DFT results

| Crystal | Space group | Method | Average volume per atom [Å3/atom] | experimental value |
|---|---|---|---|---|
| namansilite (MnNaSi2O6) | - | r2SCAN+U | 10.6 | volume 10.60 Å³/atom (diffraction) |
| trigonal Al4GaFe7 | P-3m1 | r2SCAN meta-GGA | 12.6 | - |
| Sr3AlAs3 | Cmce | r2SCAN+rVV10 | 28.4 | volume 28.48 Å³/atom (200 K, diffraction) |
| hexagonal In3Y5 | P63/mcm | r2SCAN+rVV10 | 29.1 | - |